cubic SrTiO3 (Pm-3m) by DFT (PBE) → volume 12.3 Å³ per atom; vs expt.: volume = 11.91 Å³/atom (diffraction)
rhombohedral N2 Ti1 W1 (R-3m) by PET-OMat-S (machine-learned potential) → volume 10.0 Å³ per atom
monoclinic Hg2 Mg1 Se6 Zn3 (Cm) by PET-MAD-S 1.6 (machine-learned potential) → volume 25.4 Å³ per atom
rhombohedral Ga1 La2 O6 Sc1 (R-3) by DFT (LDA) → volume 12.0 Å³ per atom
tetragonal Cu2 S4 Sn1 Zn1 (I-42m), biaxially strained by +2.4% in the (100) plane by RPBE → volume 22.1 Å³ per atom; vs expt.: unstrained Cu2 S4 Sn1 Zn1 (I-4): volume = 20.02 Å³/atom (293 K, diffraction)
hexagonal Mo1 Ru6 Si6 (P6/mmm) by PET-OMat-S (machine-learned potential) → volume 14.3 Å³ per atom
tetragonal Ga2 Lu1 O6 Y1 (I-42m), at 2.5 GPa by DFT (PBE) → volume 11.0 Å³ per atom
tetragonal O6 Pb1 Sn1 Zr2 (P4/mmm) by revPBE → volume 14.8 Å³ per atom
orthorhombic C1 N2 Te1 Zn6 (Pmn2₁), biaxially strained by +1.2% in the (100) plane by PET-MAD-S 1.6 (machine-learned potential) → volume 18.5 Å³ per atom
hexagonal Mn2 Sb1 (P-62m) by DFT (PBE) → volume 16.3 Å³ per atom; vs expt.: Mn2 Sb1 (P4/nmm): volume = 18.17 Å³/atom (diffraction)
Cu (I4/mmm) by DFT (PBEsol) → volume 11.5 Å³ per atom; vs expt.: Cu (Fm-3m): volume = 11.81 Å³/atom (diffraction)
CaMgSi₂O₆ diopside, [010] axis strained uniaxially by -0.75% by DFT (PBE) → volume 11.4 Å³ per atom; vs expt.: unstrained CaMgSi2O6 (C2/c): volume = 10.98 Å³/atom (diffraction)
Pt2NiCd (C2/m), +0.5% biaxial strain in the (010) plane by MACE-MPA-0 (machine-learned potential) → volume 15.5 Å³ per atom
tetragonal Ce1 O1 P1 Ru1 (P4/nmm), at 15 GPa by DFT (PBEsol) → volume 14.2 Å³ per atom
orthorhombic Pd1 Pt1 Si2 (Pmc2₁), biaxially strained by +2.4% in the (010) plane by DFT (r2SCAN) → volume 15.3 Å³ per atom
cubic perovskite BaMoO₃ by DFT (PBEsol) → volume 12.9 Å³ per atom